Calculated properties

- Ge7SSe2Te4 (Cm), Se_Te× (site 3 of 4), 42 atoms/cell: DFT-HSE06 calculated maximum gap around the Fermi energy 0.646 eV, calculated E_gap (HOMO-LUMO) 0.646 eV
- PtTi2 (I4/mmm): PET-MAD-S 1.6 (machine-learned potential) lowest optical-branch frequency at the BZ center (negative for an imaginary mode) 148.3 cm-1
- Ga6PAs2Sb3 (Cm), V_Ga× (next to 2 As and 2 Sb), vs. pure elements, 36 atoms/cell: DFT-HSE06 (remark: doubtful: it includes the strain energy of another functional's geometry) ΔE_f 3.21 eV
- Ca3Ir2B (C2/c), neutral Ca-on-Ir antisite, 24-atom cell, from the pure elements: r2SCAN-L (remark: doubtful: it includes the strain energy of another functional's geometry) ΔE_f 3.27 eV
- 1T-HfTe2, Zn_Hf, sublattice concentration 1/9: DFT (LDA) mean density of states in a window of roughly ±0.4 eV centred on E_F 0.330 states/eV per atom
- RuTa2N3 (P-62m), (10-10) surface plane, 4.4 Å thick film: WC (remark: doubtful: it includes the strain energy of another functional's geometry) γ_surf 3.48 J/m²
- Au2K3RbP2 (Pm), Cs_K (site 2 of 3), sublattice concentration 1/12: DFT-HSE06 (remark: doubtful: it includes the strain energy of another functional's geometry) energy of substitution 0.17 eV
- Ag5IrCa6 (Cmmm), (010) surface plane, 7.6 Å thick film: DFT-r2SCAN (remark: doubtful) mean density of states in a window of roughly ±0.2 eV centred on E_F 0.527 states/eV per atom
- Al2Fe3MnB4 (Cm): MVS net spin moment 0.69 μB per atom; vs measured: Fe0.75Mn0.25Al0.5B (alloy, Cmmm): saturation moment per atom 0.36 μB (2 K, SQUID saturation magnetization)
- PbTlBr3 (Cmcm), (100) surface plane, 8.7 Å thick film: DFT-HSE06 calculated electronic band gap 3.68 eV
- Al2CeGe2 (P-3m1), (11-20) surface plane, 8.5 Å thick film: MACE-MPA-0 (machine-learned potential) γ_surf 0.85 J/m²
- TiMo3Al12 (Cm), W substituting for Mo (site 1 of 3), 1 in 6: r2SCAN+SOC (remark: doubtful: the average over energy may be far from the value at the Fermi level itself, and can even change the other way) mean density of states in a window of roughly ±0.4 eV centred on E_F 0.358 states/eV per atom
- TaPtSe2Te2 (Pm), sheet, 1 layer: r2SCAN+D3(BJ) cleavage energy 0.42 J/m²
- MnCaF6 (C2/m), (010) surface plane, 8.6 Å thick film: DFT-HSE06 ionization potential (IP) 9.57 eV
- Mo2STe3 (P-6m2), Fe_Mo (site 1 of 3), sublattice concentration 1/12: r2SCAN+rVV10 (remark: doubtful: the moment doesn't fit the electron count, so bands are partly filled on this k-mesh) total spin moment per cell 2.131 μB, highest spin magnetic moment among all atomic sites 3.592 μB
- Cs2K2ZnBi2 (R-3m): PBEsol+D3(BJ) (remark: doubtful: it includes the strain energy of another functional's geometry) enthalpy of formation -0.32 eV atom⁻¹
- CdCu2SiS2Se2 (C2), Bi_Cd, sublattice concentration 1/4: DFT-PBEsol (remark: doubtful) total spin moment per cell 0.222 μB, highest spin magnetic moment among all atomic sites 0.057 μB
- ZrRb2Br6, (111)-oriented film, film thickness ~12 Å, plane indexed on the ordered lattice, Cs replacing the outermost Rb atoms: HISS E_vac − E_CBM 2.89 eV
- RhScTe (F-43m): HISS calculated maximum gap around the Fermi energy 1.204 eV, calculated E_gap (HOMO-LUMO) 1.204 eV
- MgCd7Se3Te5 (Cm), Sb substituting for Se (site 1 of 2), 1 in 6: DFT-HSE06 energy of substitution 2.48 eV
- YZn2Sn2 (Cmcm), (001) surface, 6.5 Å film: DFT (LDA) (remark: doubtful: it includes the strain energy of another functional's geometry) γ_surf 1.28 J/m²
- Cu2Au8Mn (C2/m), (001) surface plane, 12.1 Å thick film: DFT-PBEsol mean density of states in a window of roughly ±0.2 eV centred on E_F 0.346 states/eV per atom, spin polarization near E_F -7.19 %
- Mg4Au3In (R-3m), Mn substituting for Mg (next to 5 Au, 3 In and 6 Mg), 25% Mn: PBEsol+DMFT maximum PM-phase persistent d-shell moment 3.621 μB, largest equal-time local magnetic moment of any d shell 3.731 μB
- NiCoCaGe2 (I-4m2), Ge_i×, 25 atoms/cell: HSEsol mean density of states in a window of roughly ±0.4 eV centred on E_F 0.280 states/eV per atom, spin polarization near E_F 13.33 %, total spin moment per cell 7.126 μB, highest spin magnetic moment among all atomic sites 1.627 μB
- OsCrKO6 (P312), (11-20) surface plane, 10.2 Å thick film: DFT-r2SCAN (remark: not the ground state) highest spin magnetic moment among all atomic sites 1.966 μB
- W2Mo8Cr (C2/m): DFT-HSE06 calculated electronic band gap 0.00 eV
- LaAgZn2 (Pnma), (001) surface, 5.1 Å film: DFT-PBEsol γ_surf 1.06 J/m²
- Ag2ZnGeS4 (Pmn21), Hg substituting for Zn, 1 in 4: DFT-HSE06 (remark: doubtful: it includes the strain energy of another functional's geometry) energy of substitution 1.38 eV
- Bi2In2Ba2P (C2/m), Sn_Bi, sublattice concentration 1/8: DFT-r2SCAN (remark: doubtful) energy of substitution 0.25 eV
- IrLi2Br6 (P-31m): r2SCAN+D3(BJ) K_0 18 GPa
- Pd9ZrCa2 (P4/mmm), Pd_i×, vs. pure elements, 24 atoms/cell: DFT-r2SCAN ΔE_f 2.09 eV
- GaRh7 (Fm-3m), In_Ga, sublattice concentration 1/4: DFT-PBEsol mean density of states in a window of roughly ±0.4 eV centred on E_F 1.044 states/eV per atom